Simulation summary

| Compound | Symmetry | System | Functional | Remark | Result | experimental value |
|---|---|---|---|---|---|---|
| monoclinic Na2AuCoO4 | Pm | at 4 gigapascals | DD-r²SCANH | - | computed band gap 3.8 eV | - |
| orthorhombic Ti3Ag3Au | Amm2 | - | r2SCAN | doubtful: it includes the strain energy of another functional's geometry | energy of formation -0.1 eV per atom | - |
| monoclinic C7H4NiO2S7 | C2/c | at 1 gigapascals | r2SCAN | - | computed smallest direct gap 0.626 eV | - |
| SrPbSCl2 | P2/m | - | r²SCAN+rVV10 | - | mean electron mass 0.56 electron masses | - |
| RbAlAsH | P63mc | - | PBEsol | - | elastic constant C13 16.69 GPa; elastic constant C33 51.11 GPa; elastic constant C44 22.46 GPa; Poisson's ratio (Hill average) 0.234; longitudinal speed of sound in a polycrystal 4.424 km/s; transverse speed of sound in a polycrystal 2.607 km/s | - |
| orthorhombic Mg2VO3 | Immm | +1% [010] uniaxial strain | PBEsol | - | mean electron mass 0.38 electron masses | - |
| D1a WNi4 | - | +1.2% [110] uniaxial strain | PBEsol | - | volume 11 Å³ per atom | unstrained WNi4 (I4/m): volume = 11.67 Å³/atom (diffraction) |
| NbRuGe | P-6m2 | - | PET-OMAD-S (machine-learned potential) | - | elastic constant C44 55.75 GPa; Poisson's ratio (Hill average) 0.338; longitudinal speed of sound in a polycrystal 5.614 km/s; transverse speed of sound in a polycrystal 2.780 km/s; elastic Debye temperature 376.1 K | - |
| orthorhombic PdTa2O6 | Cmmm | - | vdW-DF3-opt1 | - | computed band gap 0.0 eV | - |
| monoclinic ordered Cu2Sn0.5Ge0.5Te3 | Cm | +1% [010] uniaxial strain | HSE06 | - | density of states within about 0.4 eV of the Fermi level 0.074 states/eV per atom | - |
| FeCoPd4Ni10 | C2/m | +0.5% uniaxial strain along [010] | HSE03 | - | computed band gap 0.0 eV | - |
| cubic LiHfIrGe | F-43m | - | PBEsol | - | static permittivity 27 | - |
| InSc2Al4N7 | R3m | - | PET-MAD-S 1.6 (machine-learned potential) | - | volume 12 Å³ per atom | - |
| Sr2In6Sn | P-3m1 | - | r²SCAN+SOC | doubtful | density of states within about 0.2 eV of the Fermi level 0.434 states/eV per atom | - |
| rhombohedral MoAgCl6 | R-3 | - | PBEsol | - | elastic constant C13 16.56 GPa; elastic constant C33 50.09 GPa; elastic constant C44 10.51 GPa; largest spin moment on one atom 0.743 μB; Poisson's ratio (Hill average) 0.299; longitudinal speed of sound in a polycrystal 3.220 km/s | - |
| orthorhombic K2Au2TiSe4 | C222 | lattice fixed to that of K2Ag2TiSe4 | r2SCAN | - | onset of strong absorption (10 per μm) 2.007 eV; reflectance at 589 nm 31.52 %; refractive index at 589 nm 3.407; extinction coefficient at 589 nm 0.693; refractive index at 193 nm 2.062; extinction coefficient at 193 nm 1.281 | - |
| ZnPbTi4N2 | P-6m2 | +1.6% biaxial strain in the (0001) plane, other dimensions held | r2SCAN | - | mean distance to the nearest neighbour 2.314 Å; shortest distance from Ti to its first shell of neighbours 2.103 Å; longest distance from Ti to its first shell of neighbours 2.110 Å | - |
| orthorhombic CuAu2Sb | Pmmm | - | SevenNet-l3i5 (machine-learned potential) | - | volume 21 Å³ per atom | - |
| orthorhombic MnGe2SeTe2 | Immm | - | PET-OMat-S (machine-learned potential) | not the ground state | lowest optical phonon at the zone centre (negative if imaginary) -94.27 cm⁻¹ | - |
| tetragonal Rb2TiBrCl5 | I4mm | - | HSE06+BSE | - | binding energy of the lowest direct exciton 1.866 eV; energy of the lowest bright exciton 1.676 eV | - |
| trigonal PbMoF6 | P312 | -3% [0001] uniaxial strain | LDA | - | largest spin moment on one atom 1.626 μB | - |
| Nb2Ta2S7Te | Pm | on the lattice of Nb2Re2S7Te | rVV10 | - | density of states within about 0.4 eV of the Fermi level 0.661 states/eV per atom; shear modulus (Hill average) 23.09 GPa; Young's modulus (Hill average) 61.64 GPa; Poisson's ratio (Hill average) 0.335 | - |
| trigonal MnSe | P-3m1 | under biaxial strain of +2% in the (0001) plane, other dimensions fixed | LDA+U | - | net moment 0.0 μB per atom | - |
| orthorhombic HfRuGa2 | Cmcm | - | SevenNet-0 (machine-learned potential) | doubtful: it relaxed to a cell whose proportions differ from the given one's by over 8%; without LO-TO splitting | top optical phonon 230 cm⁻¹ | - |
| orthorhombic Ta2Ni5Pd5 | Pmmm | -1% [010] uniaxial strain | r2SCAN | - | longest distance from Ta to its first shell of neighbours 2.698 Å; mean transverse strain 0.383 % | - |
| Hf8FeCoZn2 | I4/mmm | - | HSE06 | doubtful | volume 19 Å³ per atom | - |
| monoclinic Mo3Ni2AgAl15 | Cm | - | EAM (force field) | doubtful: it relaxed to a cell whose proportions differ from the given one's by over 8% | lowest optical phonon at the zone centre (negative if imaginary) 36.09 cm⁻¹ | - |
| MoInO4 | P-3m1 | - | PET-OMat-S (machine-learned potential) | - | elastic constant C44 12.32 GPa; Poisson's ratio (Hill average) 0.288; longitudinal speed of sound in a polycrystal 3.640 km/s; transverse speed of sound in a polycrystal 1.986 km/s; elastic Debye temperature 247.4 K | - |
| orthorhombic LaFeCo | Imma | - | r2SCAN | - | density of states within about 0.2 eV of the Fermi level 0.803 states/eV per atom; spin polarisation near the Fermi level -47.69 %; largest spin moment on one atom 2.668 μB | - |
| trigonal KZnCoH6 | P312 | lattice fixed to that of RbZnCoH6 | PBEsol | - | shear modulus (Hill average) 14.78 GPa; Young's modulus (Hill average) 38.47 GPa; elastic constant C11 87.58 GPa; elastic constant C12 33.68 GPa; elastic constant C13 7.42 GPa | - |
| C14H20CuF12N2O2 | P2/c | at 1.5 GPa | rVV10 | - | volume 9 Å³ per atom | C14H20CuF12N2O2 (P2/c) at ambient pressure: volume = 10.31 Å³/atom (295 K, diffraction) |
| ScTaFeGe2 | C2/m | - | HSE03 | - | volume 16 Å³ per atom | - |